Calculated properties

Task: estimate the SevenNet-0 (machine-learned potential) result for orthorhombic PdNiCuIn in Pmmm, orthorhombic.
Answer: volume 15 Å³/atom

Task: estimate the SevenNet-l3i5 (machine-learned potential) result for hexagonal BaTaO$_3$ in P6$_3$/mmc, hexagonal.
Answer: volume 15 Å³/atom

Task: estimate the r²SCAN+D3(BJ) result for Sn6P3Se4S2 in C2/m.
Answer: volume 24 Å³/atom

Q: What does GGA-PBEsol give for Cd2EuSb2 in No. 164?
A: The volume is 28 Å³/atom.

Q: What does HSE give for tetragonal Ca$_2$IrNi$_3$P$_4$ in P-4m2, tetragonal?
A: The volume is 15 Å³/atom.

Task: estimate the SG4 result for monoclinic Mg$_2$WN$_3$ in C2/c, monoclinic.
Answer: volume 12 Å³/atom

Q: What does GFN1-xTB (tight binding) give for Nb11Ru in Immm?
A: The volume is 18 Å³/atom.

Q: What does GGA-PBEsol give for triclinic MgIn$_7$La$_4$Pt$_2$Li$_2$ in P1, triclinic (-1% isotropic strain within the (001) plane)?
A: The volume is 23 Å³/atom.

Task: estimate the r²SCAN result for hexagonal Sc$_3$CoCu$_2$Al$_3$ in P-62m, hexagonal.
Answer: volume 16 Å³/atom

Task: estimate the HSE result for monoclinic AuAg$_2$Bi$_4$ in C2/m, monoclinic.
Answer: volume 26 Å³/atom

Task: estimate the HSE result for triclinic SiGeS$_4$ in P1, triclinic.
Answer: volume 23 Å³/atom

Task: estimate the PET-OMat-S (machine-learned potential) result for orthorhombic ZrIr$_2$Si in Cmcm, orthorhombic.
Answer: volume 16 Å³/atom

Q: What does PET-MAD-S 1.6 (machine-learned potential) give for monoclinic RhSnS in P2$_1$/c, monoclinic?
A: The volume is 19 Å³/atom.

Q: What does vdW-DF2 give for monoclinic MoSe$_2$ in C2/m, monoclinic?
A: The volume is 24 Å³/atom.

Q: What does r²SCAN give for NaGaTe2 in No. 166?
A: The volume is 28 Å³/atom.

Task: estimate the rev-vdW-DF2 result for orthorhombic N$_3$Br in Cmc2$_1$, orthorhombic (pressurized to 4 GPa).
Answer: volume 15 Å³/atom

Q: What does GGA-PBEsol give for cubic PtO in Fm-3m, cubic?
A: The volume is 12 Å³/atom.
Experimentally, PtO (P42/mmc) has a volume of 12.34 Å³/atom (diffraction).

Q: What does MACE-MPA-0 (machine-learned potential) give for rhombohedral Li$_4$ZnP$_2$ in R-3m, rhombohedral?
A: The volume is 18 Å³/atom.

Q: What does N12 give for monoclinic NbP$_2$ in C2/m, monoclinic (+1% isotropic strain within the (001) plane)?
A: The volume is 15 Å³/atom.

Task: estimate the r²SCAN result for Cs2KRhCl6 in Fm-3m.
Answer: volume 30 Å³/atom

Q: What does vdW-DF2 give for trigonal Ti$_2$S$_3$Se in P3m1, trigonal?
A: The volume is 22 Å³/atom.

Q: What does r²SCAN+rVV10 give for 2H-TaS$_2$ in P6$_3$/mmc, hexagonal?
A: The volume is 19 Å³/atom.
When it is measured, the volume is 19.18 Å³/atom (diffraction).

Q: What does WC give for Sr2AuCd3 in Imm2?
A: The volume is 27 Å³/atom.

Q: What does HSE12s give for IrCu5 in R32?
A: The volume is 12 Å³/atom.